Sb4S3Se3 in Pm, No. 6, phosphorus incorporated on the sulfur sublattice (P(S)) (site 5 of 6), 1 out of 12 | PBE+D3(BJ) | a-axis lattice constant 11.01 angstrom | lattice parameter b 3.909 angstrom | c-axis lattice parameter 11.57 angstrom | mean distance between the dopant and its 3 nearest neighbours 2.616 angstrom | per-atom volume change ΔV/V0 -0.679 %
GaAlN2 in Cm, under -3.6% of biaxial strain in the (100) plane ({0001} on the underlying hexagonal axes) | PBE | a-axis lattice constant 11.72 angstrom | lattice parameter b 3.060 angstrom | c-axis lattice parameter 5.293 angstrom
In3Ga2AlSb6 in P1, No. 1 | PBEsol | a-axis lattice constant 4.467 angstrom | lattice parameter b 7.772 angstrom | c-axis lattice parameter 11.84 angstrom
WN in P63mc, No. 186 | PBEsol | a-axis lattice constant 2.887 angstrom | c-axis lattice parameter 6.395 angstrom | ρ 14.23 g/cm3 | mean NN distance 1.985 angstrom | minimum nearest-neighbour distance 1.985 angstrom [observed: WN (hexagonal, P-6m2): density = 15940 kg/m³, or 15.94 g/cm³]
ZrVF6 in I4/mmm, No. 139, tantalum incorporated on the zirconium sublattice (Ta(Zr)), 1 out of 4 | PBEsol | a-axis lattice constant 5.698 angstrom | c-axis lattice parameter 8.038 angstrom | mean distance between the dopant and its 6 nearest neighbours 1.993 angstrom | per-atom volume change ΔV/V0 -0.759 %
CsCl-type MgTl | PBEsol | a-axis lattice constant 3.615 angstrom [observed: a = 3.628 Å (diffraction)]
NaZn4As3 in R-3m, No. 166, lithium incorporated on the zinc sublattice (Li(Zn)) (4-fold site), 6.25% Li doping | PBEsol | a-axis lattice constant 4.098 angstrom | c-axis lattice parameter 32.70 angstrom | mean distance between the dopant and its 4 nearest neighbours 2.603 angstrom | per-atom volume change ΔV/V0 -0.614 %
Re2Al in I4/mmm, Mn substituting for Re, 1 in 18 | PBEsol | a-axis lattice constant 2.962 angstrom | c-axis lattice parameter 9.556 angstrom | mean distance between the dopant and its 14 nearest neighbours 2.781 angstrom | per-atom volume change ΔV/V0 -0.904 %
LiAg2Ga in Fm-3m, No. 225, tin incorporated on the gallium sublattice (Sn(Ga)), 1 out of 8 | PBEsol | a-axis lattice constant 6.287 angstrom | mean distance between the dopant and its 8 nearest neighbours 2.821 angstrom | per-atom volume change ΔV/V0 1.921 %
MoTe2, sheet | PBEsol | a-axis lattice constant 3.483 angstrom | vertical height h between the lowest and highest atoms 3.605 angstrom
W2MoSi6 in C222, No. 21 | r2SCAN | a-axis lattice constant 4.582 angstrom | lattice parameter b 7.941 angstrom | c-axis lattice parameter 6.601 angstrom
α-GeS | rev-vdW-DF2 | a-axis lattice constant 10.56 angstrom | lattice parameter b 3.687 angstrom | c-axis lattice parameter 4.266 angstrom | ρ 4.188 g/cm3 | mean NN distance 2.460 angstrom | mean interlayer distance 5.279 angstrom [observed: a = 10.44, b = 3.65, c = 4.3 Å (diffraction, on the paper's own axes), density = 4.24 g/cm³ (orthorhombic, single crystal, calculated from X-ray cell)]
BeZnO2 in P3m1, No. 156 | PBE | a-axis lattice constant 2.971 angstrom | c-axis lattice parameter 5.013 angstrom
Ge3Si5 in P3m1, P substituting for Ge (site 3 of 3), 1 in 12 | PBEsol | a-axis lattice constant 3.883 angstrom | c-axis lattice parameter 12.72 angstrom | mean distance between the dopant and its 4 nearest neighbours 2.367 angstrom | per-atom volume change ΔV/V0 -0.779 %
antifluorite Li2S in Fm-3m, Cl substituting for S, 12.5% Cl | r2SCAN | a-axis lattice constant 5.710 angstrom | mean distance between the dopant and its 8 nearest neighbours 2.629 angstrom | per-atom volume change ΔV/V0 1.023 %
In5PSb4 in R3m, No. 160, silicon incorporated on the antimony sublattice (Si(Sb)) (site 4 of 4), 1 out of 12 | r2SCAN | a-axis lattice constant 4.508 angstrom | c-axis lattice parameter 55.67 angstrom | mean distance between the dopant and its 4 nearest neighbours 2.586 angstrom | per-atom volume change ΔV/V0 -1.824 %
NaCuO2 in C2/m, No. 12 | PBE | a-axis lattice constant 6.665 angstrom | lattice parameter b 2.771 angstrom | c-axis lattice parameter 6.121 angstrom [observed: a = 6.351, b = 2.747, c = 6.103 Å (powder, time-of-flight neutron diffraction, on the paper's own axes)]
Ga2AlAs3 in P3m1, No. 156 | PBEsol | a-axis lattice constant 4.023 angstrom | c-axis lattice parameter 19.69 angstrom
cubic BaF2 in Fm-3m | r2SCAN | a-axis lattice constant 6.187 angstrom [observed: a = 6.2 Å (298 K)]
β-Si3N4, germanium incorporated on the silicon sublattice (Ge(Si)), 1 out of 12 | PBE | a-axis lattice constant 7.703 angstrom | c-axis lattice parameter 2.940 angstrom | mean distance between the dopant and its 4 nearest neighbours 1.833 angstrom | per-atom volume change ΔV/V0 1.447 %
Rh in Fm-3m | PBE | a-axis lattice constant 3.829 angstrom | ρ 12.17 g/cm3 | mean NN distance 2.708 angstrom | minimum nearest-neighbour distance 2.708 angstrom [observed: a = 3.796 Å (fcc, 293 K), density = 12.4 g/cm³ (fcc, 298 K)]
NaCu3TiSe4 in P-43m, No. 215 | PBE | a-axis lattice constant 5.917 angstrom
TiNbAl6 in Cmmm, No. 65, tin incorporated on the aluminum sublattice (Sn(Al)) (site 2 of 3), 2.78% Sn doping | PBE | a-axis lattice constant 5.464 angstrom | lattice parameter b 8.655 angstrom | c-axis lattice parameter 5.457 angstrom | mean distance between the dopant and its 12 nearest neighbours 2.902 angstrom | per-atom volume change ΔV/V0 0.863 %
YSc2Al2N5 in R3m, C substituting for N (site 2 of 5), 20% C | PBE | a-axis lattice constant 3.145 angstrom | c-axis lattice parameter 39.09 angstrom | mean distance between the dopant and its 6 nearest neighbours 2.382 angstrom | per-atom volume change ΔV/V0 2.156 %